DFT results

As measured, MgZnO2 (alloy, P63mc) has a band gap of 4.5 eV (film). HSE06@PBE gives MgZnO2 [P3m1] (+0.75% biaxial strain in the (0001) plane) a calculated band-gap energy of 3.6 eV.
Experiment gives BP (F-43m) a highest zone-centre phonon of 794 cm⁻¹ (zinc blende, 300 K, Raman scattering). PBEsol gives zinc-blende BP [F-43m] (remark: without LO-TO splitting) an ω_max(Γ) of 811 cm^-1.
r2SCAN+D3(BJ) predicts that K4Br3Cl [Pm-3m] has a m_h* (harmonic average over directions) of 1.420 mₑ.
PBEsol gives D022 NbAl3 a density of states N(E) averaged over approximately E_F ± 0.2 eV of 0.133 states/eV per atom, an orientationally averaged ρλ figure of merit of 74.15 10⁻¹⁶ Ω m² and a product of resistivity and electron mean free path in the ab plane of 79.38 10⁻¹⁶ Ω m².
PBEsol gives rhombohedral AlVC2 (aluminum vanadium carbide) [R-3m] a bulk modulus B of 259 GPa.
PET-OMAD-S (machine-learned potential) predicts that trigonal ScAgSe2 (scandium silver selenide) [P-3m1] has an average volume per atom of 21 A^3/atom.
Measurements on unstrained ZnO (zinc blende, F-43m) find a band gap of 3.27 eV. HSE06@PBE predicts that B3 ZnO (+1% (111) biaxial strain) has a calculated smallest valence-to-conduction band gap at the same k-point of 2.406 eV.
MACE-MPA-0 (machine-learned potential) predicts that trigonal intermetallic Pt2In3 [P-3m1] has an average volume per atom of 21 A^3/atom.
PBEsol predicts that CrB-type NbB (strained +3.38% in shear between [010] and [001]) has a density of states N(E) averaged over approximately E_F ± 0.2 eV of 0.237 states/eV per atom, an average electron speed at the Fermi level of 5.891 10⁵ m/s, a Drude ħω_p (rms average over x, y and z) of 4.857 eV, an orientationally averaged ρλ figure of merit of 14.03 10⁻¹⁶ Ω m², a strain energy of 7.946 meV/atom and a shear stress component of 6.742 GPa.
PET-OMAD-S (machine-learned potential) predicts that cubic HfNiGe (hafnium nickel germanide) [F-43m] has an isotropic Poisson ratio (VRH) of 0.286, an isotropic aggregate V_P of 4.797 km/s, a S-wave velocity of the polycrystalline material of 2.626 km/s and a Debye characteristic temperature from elastic data of 344.5 K.
PET-OMAD-S (machine-learned potential) predicts that tetragonal InGa2AlAs4 (indium gallium aluminum arsenide) [P-42m] has a C44 of 43.18 GPa, an isotropic Poisson ratio (VRH) of 0.274, a Vickers hardness H_V from an empirical formula of 4.874 GPa, an isotropic aggregate V_P of 4.552 km/s, a S-wave velocity of the polycrystalline material of 2.540 km/s and a Debye characteristic temperature from elastic data of 291.5 K.
PBEsol gives MgTe [Cmc21] (remark: doubtful) a b-axis length of 7.900 Å.
Experimentally, In0.5Al0.5P (zincblende random alloy, F-43m) has a smallest direct gap of 2.6 eV (film, low-temperature optical absorption). rev-vdW-DF2 predicts that CuPt-ordered InAlP2 has a calculated band-gap energy of 1.3 eV.
In the lab, CsF (Fm-3m) shows a band gap of 9.9 eV. HSE06@PBE predicts that rock-salt CsF [Fm-3m] has a calculated band-gap energy of 7.5 eV.
Measurements on LiAg (Pm-3m) find a volume of 15.90 Å³/atom (diffraction). PET-OMAD-S (machine-learned potential) gives rhombohedral intermetallic LiAg [R-3m] an average volume per atom of 15 A^3/atom.
In the lab, unstrained SiO2 (P42/mnm) shows a thermal conductivity of 80 W/(m K) (single crystal, 295 K, time-domain thermoreflectance). PET-MAD-S 1.6 (machine-learned potential) gives stishovite (SiO2) [P42/mnm] (uniaxially strained by +2% along [110]) an average κ_L at room temperature of 58.91 W/m-K, a 300 K lattice thermal conductivity (LTC) transverse to the c axis of 44.69 W/m-K, a lattice thermal conductivity in the c direction at room temperature of 87.36 W/m-K and a directionally averaged lattice thermal conductivity at room temperature without isotope scattering of 59.82 W/m-K.
Measurements on CdSe (P63mc) find an electron mass of 0.13 m_e (wurtzite, 300 K). PBE+D3(BJ) gives wurtzite CdSe [P63mc] an electron effective mass of 0.06 mₑ.
PBEsol predicts that AlB2-type YB2 [P6/mmm] (-3.6% biaxial strain in the (0001) plane) has a product of resistivity and electron mean free path in the ab plane of 8.452 10⁻¹⁶ Ω m², a ρ_0 × λ (∥ c) of 13.69 10⁻¹⁶ Ω m², a strain energy of 39.34 meV/atom and a mean biaxial stress (tension positive) of -15.07 GPa.
r2SCAN predicts that rhombohedral HfVMoC2 (hafnium vanadium molybdenum carbide) [R3m] has a ΔH_f of -0.6 eV per atom.
r2SCAN predicts that hexagonal intermetallic TiAgGa2 [P-6m2] (remark: without LO-TO splitting) has an ω_max(Γ) of 277 cm^-1.
LDA predicts that B2 RuGa [Pm-3m] (at 4.5 GPa) has a density of states N(E) averaged over approximately E_F ± 0.2 eV of 0.845 states/eV per atom, an average electron speed at the Fermi level of 5.009 10⁵ m/s, a Drude ħω_p (rms average over x, y and z) of 7.780 eV and an orientationally averaged ρλ figure of merit of 5.576 10⁻¹⁶ Ω m².
PBEsol predicts that tetragonal In2GaAlN4 (indium gallium aluminum nitride) [P-42m] (remark: without LO-TO splitting) has an ω_max(Γ) of 642 cm^-1.
WC predicts that fcc Ca [Fm-3m] (pressurized to 3 GPa) (remark: doubtful: the average over energy may be far from the value at the Fermi level itself, and can even change the other way) has a density of states N(E) averaged over approximately E_F ± 0.2 eV of 1.136 states/eV per atom.
PET-OMAD-S (machine-learned potential) predicts that half-Heusler ScPtSb has a bulk modulus B of 110 GPa.